DFT results

DFT-PBEsol gives TiAu6Sn in C2/m (+2.25% biaxial strain in the (001) plane, other dimensions held) a density of states within about 0.2 eV of the Fermi level of 0.508 states/eV per atom, an energy relative to the unstrained cell of 16.35 meV/atom and a mean in-plane stress, positive in tension of 6.284 GPa. r2SCAN+D3(BJ)-ATM predicts that C$_{6}$H$_{8}$N$_{2}$S$_{2}$ in P2$_{1}$/c, No. 14 (at 4.5 GPa) has a calculated band gap of 1.43 eV. mBEEF predicts that CdLa$_{2}$MnO$_{6}$ in R3, No. 146 (R3 order with 57% unlike pairs) has a largest spin moment on one atom of 2.812 μB. SevenNet-0 (machine-learned potential) predicts that MgMn$_{5}$Te$_{6}$ in P3m1, No. 156 has a bulk modulus of 34 GPa. EAM (force field) predicts that Pd2Cu2Ag3 in Cm has a volume of 15.0 Å³ per atom. DFT (r2SCAN) predicts that Sr$_{4}$ZnCdSi$_{4}$O$_{2}$S$_{12}$ in P-4, No. 81 (+2% uniaxial strain along [100]) (remark: doubtful) has a hole mass (harmonic mean over directions) of 1.411 m_e. optB86b-vdW predicts that ordered SnS$_{0.25}$Se$_{0.75}$ in C2/m, No. 12 (-2.4% uniaxial strain along [001]) has an energy relative to the unstrained cell of 2.721 meV/atom and a uniaxial stress, positive in tension of -1.324 GPa. revTPSS gives Nb$_{2}$Mo$_{2}$CN$_{3}$ in P3m1, No. 156 (at 3 GPa) a calculated band gap of 0.00 eV. MACE-MPA-0 (machine-learned potential) predicts that LiNGeO in R-3, No. 148 has a shear modulus (Hill average) of 16.29 GPa, a Young's modulus (Hill average) of 43.99 GPa, an elastic constant C11 of 71.45 GPa, an elastic constant C12 of 34.50 GPa, an elastic constant C13 of 41.74 GPa and an elastic constant C33 of 62.26 GPa. WC predicts that Pb$_{4}$Zn$_{3}$Te$_{7}$ in R3m, No. 160 (remark: doubtful: it includes the strain energy of another functional's geometry) has an energy of formation of -0.24 eV per atom. As measured, C24H18N6 (P-1) has a volume of 10.20 Å³/atom (298 K, diffraction). r2SCAN+rVV10 predicts that C$_{24}$H$_{18}$N$_{6}$ in P-1, No. 2 has a volume of 9.6 Å³ per atom. r2SCAN-L predicts that Hf2RuPdP2 in Cm has a calculated band gap of 0.83 eV. As measured, HgO (yellow, orthorhombic, Pnma) has a formation enthalpy of -90.83 kJ/mol (298 K). hybrid DFT (HSE06) gives mercury oxide in F-43m, No. 216 (remark: doubtful: it includes the strain energy of another functional's geometry) an energy of formation of -0.13 eV per atom. DD-PBE0 gives lutetium tantalate in I4$_{1}$/amd, No. 141 an onset of strong absorption (10 per μm) of 7.518 eV, a reflectance at 589 nm of 9.695 %, a refractive index at 589 nm of 1.904, an extinction coefficient at 589 nm of 0.000, a refractive index at 193 nm of 2.267 and an extinction coefficient at 193 nm of 0.000. DFT (r2SCAN) predicts that Sn2Hg2SeTe3 in R-3m (on the lattice of Pb2Hg2SeTe3) has a mean distance to the nearest neighbour of 3.063 Å and a mean distance from the Sn site to its 6 nearest neighbours of 3.154 Å. MACE-MPA-0 (machine-learned potential) predicts that Mo$_{3}$RuCN in Imm2, No. 44 (-1% uniaxial strain along [100]) has an energy relative to the unstrained cell of 1.120 meV/atom and a uniaxial stress, positive in tension of -2.921 GPa. optPBE-vdW gives Au$_{2}$In in Pnma, No. 62 (remark: doubtful: it includes the strain energy of another functional's geometry) an energy of formation of -0.13 eV per atom. DFT (LDA) gives HfTiSi2C4 in P3m1 a hole mass (harmonic mean over directions) of 1.225 m_e. DFT-PBEsol gives Nb$_{7}$Ni$_{6}$ in R-3m, No. 166 (+2% uniaxial strain along [1-100]) a volume of 14.1 Å³ per atom. DFT-PBEsol predicts that In4Bi in C2/m has an energy of formation of 0.01 eV per atom. hybrid DFT (HSE06) gives Nb$_{6}$FeBi$_{2}$ in P-62m, No. 189 (-4.5% biaxial strain in the (11-20) plane, other dimensions held) a calculated band gap of 0.00 eV. DFT-PBEsol predicts that Fe3CoAl4 in P4/mmm (at 2 GPa) has a density of states within about 0.2 eV of the Fermi level of 0.883 states/eV per atom, a spin polarisation near the Fermi level of -64.94 %, a largest spin moment on one atom of 0.709 μB, a magnetocrystalline anisotropy (positive for an easy axis) of -0.009 meV/atom, a magnetocrystalline anisotropy per volume (positive for an easy axis) of -0.122 MJ/m³ and an orbital moment of the most magnetic element of 0.037 μB. DFT (r2SCAN) gives InAl$_{3}$PSb$_{3}$ in Pmm2, No. 25 a hole mass (harmonic mean over directions) of 0.194 m_e, a shear modulus (Hill average) of 32.19 GPa, a Young's modulus (Hill average) of 81.68 GPa, a Poisson's ratio (Hill average) of 0.269 and a Vickers hardness (empirical estimate) of 4.861 GPa. SCAN+rVV10 gives magnesium tetraboride in Pnma, No. 62 a mean electron mass of 0.45 electron masses. hybrid DFT (HSE06) predicts that Mg$_{2}$Sc$_{6}$O in Fm-3m, No. 225 (-4.5% biaxial strain in the (110) plane, other dimensions held) has a calculated band gap of 0.00 eV. DFT-PBEsol predicts that Co$_{2}$PtNi in Amm2, No. 38 (-4.5% biaxial strain in the (100) plane) (remark: doubtful) has a strain normal to the (100) plane of 3.328 %. hybrid DFT (HSE06) predicts that CsLi$_{2}$Br$_{3}$ in P-4m2, No. 115 has a volume of 30.4 Å³ per atom. optB88-vdW gives CS2 in P42/mnm a lowest optical phonon at the zone centre (negative if imaginary) of 56.28 cm⁻¹. Experiment gives unstrained WSnO4 (β (cubic), P213) a band gap of 2.7 eV (direct, approximate). HSEsol gives WSnO4 in Pnna (+3% shear strain between [001] and [100]) a calculated smallest direct gap of 2.220 eV. r2SCAN+D4 predicts that C$_{10}$H$_{12}$Sb$_{2}$O$_{4}$ in P-1, No. 2 has a mean electron mass of 1.56 electron masses. hybrid DFT (HSE06) gives CrNi2Al in Fm-3m (remark: doubtful: it includes the strain energy of another functional's geometry) an energy of formation of -0.41 eV per atom. DFT (r2SCAN) predicts that Heusler GdAg$_{2}$In (+2.25% shear strain between [110] and [001]) has a calculated band gap of 0.00 eV.